Calculated properties

Q: What does SCAN give for Ag5Ge2 (space group R-3m) (biaxially strained by +1% in the (10-10) plane)?
A: The V/N is 18.1 A^3/atom.

Task: estimate the MACE-MPA-0 (machine-learned potential) result for WMn3Zn4 (space group P4/mmm).
Answer: softest optical mode frequency at q = 0 (negative if unstable) -84.62 cm⁻¹

Task: estimate the DFT-PBE result for ZrTiSiGe (space group Pm) (biaxially strained by +1.5% in the (001) plane).
Answer: electronic density of states near the Fermi level (within about 0.2 eV) 0.275 states/eV per atom

Q: What does DFT-PBEsol give for FeCoNi (space group P3m1) (uniaxial strain ε = +3% along [0001])?
A: The V/N is 10.8 A^3/atom.

Task: estimate the DFT-PBEsol result for In2Ga3AlP6 (space group Cm) (uniaxial strain ε = +3% along [010]).
Answer: V/N 22.1 A^3/atom

Task: estimate the HSE06@PBE result for Zn6S5Te (space group P3m1).
Answer: calculated lowest direct bandgap 1.027 eV

Q: What does DFT-PBEsol give for Sn5Si2C (space group P3m1)?
A: The mass density is 5.290 g cm⁻³, the mean nearest-neighbour distance is 2.477 Å, the unit-cell edge length a is 4.125 Å, the cell parameter along the c axis is 14.10 Å and the average distance from the Sn site to its first coordination shell is 2.690 Å.

Task: estimate the DFT-PBE result for VW (space group Pm-3m).
Answer: formation enthalpy -0.08 eV per atom

Q: What does hybrid DFT (HSE06) give for InAlPSb (space group Pmm2) (biaxially strained by -1% in the (001) plane)?
A: The calculated lowest direct bandgap is 0.730 eV.

Task: estimate the DFT-PBEsol result for Pb2SnHgTe4 (space group Imm2).
Answer: energy relative to the P4mm ordering -0.992 meV/atom

Q: What does PET-OMAD-S (machine-learned potential) give for PbHgS2 (space group R-3m) (at 4 gigapascals)?
A: The softest optical mode frequency at q = 0 (negative if unstable) is 65.74 cm⁻¹.

Q: What does DFT-PBEsol give for InGaO3 (space group R3c) (uniaxial strain ε = +4.5% along [0001])?
A: The softest optical mode frequency at q = 0 (negative if unstable) is 126.0 cm⁻¹.

Task: estimate the PBE+D3(BJ) result for Bi2SbTe3 (space group P3m1) (uniaxial strain ε = -1.2% along [1-100]).
Answer: unit-cell edge length a 4.347 Å, cell parameter along the c axis 23.79 Å, mass density 7.812 g cm⁻³, mean nearest-neighbour distance 3.067 Å, shortest center-to-vertex distance in the Te coordination polyhedron 3.005 Å and distance from Te to its farthest first-shell neighbor 3.415 Å

Task: estimate the rigid-ion Morse (force field) result for MgZn2O3 (space group I-4m2) (-2.4% biaxial strain in the (001) plane).
Answer: softest optical mode frequency at q = 0 (negative if unstable) 128.6 cm⁻¹

Task: estimate the DFT-PBEsol result for a nanosheet of HfZrSn2Se8 (uniaxial Δa/a0 = -2.4%, with a the shortest lattice vector).
Answer: in-plane transverse strain 1.361 %

Task: estimate the DFT-PBE result for In2AlN3 (space group Cmc2_1) (biaxially strained by -0.8% in the (100) plane).
Answer: V/N 13.9 A^3/atom

Task: estimate the AM05 result for TiSiO4 (titanium orthosilicate) (space group F-43m).
Answer: formation enthalpy -2.91 eV per atom

Task: estimate the PET-MAD-S 1.6 (machine-learned potential) result for KClF2 (space group R-3m).
Answer: polycrystalline shear modulus in the Voigt-Reuss-Hill approximation 8.45 GPa, modulus of elasticity (Hill average) 23.01 GPa, single-crystal elastic constant C11 30.14 GPa, single-crystal elastic constant C12 23.14 GPa, single-crystal elastic constant C13 20.31 GPa and single-crystal elastic constant C33 77.03 GPa

Q: What does PET-MAD-S 1.6 (machine-learned potential) give for Ge6S3SeTe2 (space group C2/m)?
A: The formation enthalpy is -0.08 eV per atom.

As measured, ZnS (phase not stated) has an electron mass of 0.28 m_e (at Γ).
Task: estimate the BLYP+D3 result for 8H-zinc(II) sulfide.
Answer: electron effective mass 0.17 m0

In the lab, PtSi (Pnma) shows a volume of 14.79 Å³/atom (diffraction).
Task: estimate the DFT-PBE result for orthorhombic platinum monosilicide (space group Pnma).
Answer: V/N 15.4 A^3/atom

Experimentally, Mo (Im-3m) has a volume of 15.58 Å³/atom (diffraction).
Task: estimate the DFT-PBEsol result for bcc molybdenum.
Answer: V/N 15.3 A^3/atom

As measured, CaIrO3 (Cmcm) has a volume of 11.31 Å³/atom (293 K, diffraction).
Task: estimate the DFT (LDA) result for CaIrO3 (calcium iridate) (space group I4/mcm).
Answer: V/N 11.2 A^3/atom

Q: What does PET-OMat-S (machine-learned potential) give for Na2MgSe2 (space group Ibam)?
A: The V/N is 26.2 A^3/atom.